Computed values

Q: What does LDA (VWN) give for an isolated sheet of NiTeS (No. 156) (2-layer)?
A: The density of states within about 0.2 eV of the Fermi energy is 0.500 states/eV per atom.

Q: What does PET-OMAD-S (machine-learned potential) give for BaSrCaLaTe4 (No. 10)?
A: The E_f is -1.60 eV atom⁻¹.

Task: estimate the HSE06 result for a Cd2SnGeAs4(100) slab (No. 121) (slab thickness = 11.8 Å) (remark: doubtful: it includes the strain energy of another functional's geometry).
Answer: surface energy per unit area 0.63 J m⁻²

Q: What does r2SCAN+SOC give for Al on the Zn site in Mg3Pt3Zn2 (No. 193) (1-in-8 replacement) (remark: doubtful: it includes the strain energy of another functional's geometry)?
A: The substitution energy is -0.77 eV.

Q: What does r²SCAN give for a Cs5CuAs2(10-10) slab (No. 166) (slab thickness = 5.3 Å)?
A: The electron affinity (EA) is 1.44 eV.

Task: estimate the PBEsol result for Pu substituting for U in K4BaU3O12 (Im-3m) (1 in 6).
Answer: length of lattice vector a 8.770 Å, mean distance between the dopant and its 2 nearest neighbours 1.861 Å and relative variation of the volume per atom -0.509 %

Q: What does DD-RSH-CAM give for BaIn2O4 (Fd-3m)?
A: The calculated bandgap energy is 4.09 eV.
Experiment gives BaIn2O4 (monoclinic, P21/c) a band gap of 2.8 eV (powder, diffuse reflectance).

Q: What does EV93 give for a neutral vacancy on the Co sublattice (site 2 of 6) in TiTaW2Co12 (No. 38) (32-atom supercell)?
A: The density of states within about 0.4 eV of the Fermi energy is 0.981 states/eV per atom.

Task: estimate the MS0 result for a PbSnPo2(11-20) slab (No. 166) (slab thickness = 9.2 Å).
Answer: electron affinity (EA) 4.06 eV

Task: estimate the PBEsol result for CaAg2SiSe4 (No. 23).
Answer: frequency of the lowest Γ-point optical mode (negative values denote imaginary frequencies) 25.68 cm-1

Task: estimate the LDA result for NpOs2Si2 (No. 139).
Answer: density of states within about 0.2 eV of the Fermi energy 2.294 states/eV per atom, spin polarisation in the vicinity of the Fermi level 74.40 % and maximum site-projected spin moment 3.236 Bohr magnetons

Task: estimate the MACE-MPA-0 (machine-learned potential) result for FeCoGa (No. 107) (remark: without LO-TO splitting).
Answer: highest phonon wavenumber at q = 0 (without LO–TO splitting) 220 cm-1

Q: What does HSE06 give for a ScPt2In(110) slab (No. 123) (slab thickness = 7.3 Å)?
A: The density of states within about 0.2 eV of the Fermi energy is 0.287 states/eV per atom.

Q: What does HSE06 give for a Be2Zn3Se5(11-20) slab (No. 160) (slab thickness = 3.8 Å)?
A: The calculated Eg^dir is 3.888 eV.

Task: estimate the r²SCAN result for the (001) face of titanium orthosilicate (TiSiO4) (No. 113) (slab thickness = 11.4 Å).
Answer: ionization energy 5.25 eV

Q: What does HISS give for a (110)-oriented film of MgZrZn2 (thickness: approx. 9 Å)?
A: The calculated bandgap energy is 0.00 eV.

Q: What does PET-OMAD-S (machine-learned potential) give for Pb on the Sb site (5-fold site) in LaCu2Sb2 (No. 67) (1-in-12 replacement)?
A: The substitution energy is 0.58 eV.

Task: estimate the r²SCAN result for F on the O site in NiTeO2 (No. 166) (1-in-16 replacement) (remark: doubtful).
Answer: substitution energy -1.63 eV

Q: What does LDA give for the (10-10) surface of Zn6Se5Te (P31m) (18.1 Å film)?
A: The ionization energy is 5.73 eV.

Q: What does MACE-MPA-0 (machine-learned potential) give for Hf3Nb3SnSi (No. 148)?
A: The elastic stiffness constant C44 is 76.32 GPa, the maximum phonon frequency at Γ (simulation cell) is 218.2 cm-1, the enthalpy of mixing ΔH_mix from the R-3 end members Hf3Nb3Si2 and Hf3Nb3Sn2 is 28.67 meV/atom, the ν (Hill average) is 0.285, the polycrystalline longitudinal elastic wave velocity vl is 4.624 km s⁻¹ and the transverse wave speed cT in a polycrystalline solid is 2.535 km s⁻¹.

Q: What does r²SCAN give for ZrIn3 (No. 139)?
A: The density of states within about 0.2 eV of the Fermi energy is 0.330 states/eV per atom and the mean carrier speed at the Fermi energy is 6.860 10⁵ m/s.

Task: estimate the HSE06 result for Fe on the In site in indium niobate (InNbO4) (No. 13) (1-in-4 replacement).
Answer: substitution energy 0.13 eV

Task: estimate the PET-OMAD-S (machine-learned potential) result for CaAuAs (P63mc).
Answer: volume 21.8 Å3/atom

Task: estimate the r2SCAN+SOC result for a Tl2Cu2SnSe4(110) slab (No. 42) (slab thickness = 16.0 Å) (remark: doubtful: it includes the strain energy of another functional's geometry).
Answer: surface energy per unit area 0.15 J m⁻²

Task: estimate the PBEsol result for an In4AlPSb4(100) slab (No. 44) (slab thickness = 4.4 Å).
Answer: surface energy per unit area 0.40 J m⁻²

Task: estimate the PBEsol result for Y3Cu3PdGa4 (No. 44).
Answer: volume 17.7 Å3/atom

Task: estimate the r²SCAN result for a neutral Zn vacancy (site 1 of 3) in CdHg3Zn4Te8 (Pmm2) (32-atom cell, from the pure elements).
Answer: energy of formation 2.33 eV

Q: What does r²SCAN give for Nb on the Zr site (next to 4 Hf, 4 Zn and 4 Zr) in HfZr4Zn3 (No. 123) (1-in-16 replacement)?
A: The substitution energy is 0.56 eV.

Q: What does HSE06 give for the (001) face of potassium hexabromoosmate (K2OsBr6) (No. 12) (slab thickness = 11.9 Å)?
A: The surface energy per unit area is 0.05 J m⁻².

Task: estimate the PBEsol result for Sn on the Al site (next to 6 Al, 4 Co and 4 Cu) in RuCoCu2Al4 (No. 99) (1-in-16 replacement).
Answer: substitution energy 1.45 eV

Q: What does optB88-vdW give for a Mn2Co3Al(010) slab (No. 65) (slab thickness = 17.8 Å)?
A: The work function φ is 4.70 eV.

Q: What does r²SCAN give for an ordered Ba2As0.5P0.5(101) slab (No. 123) (slab thickness = 4.4 Å)?
A: The surface energy per unit area is 0.41 J m⁻².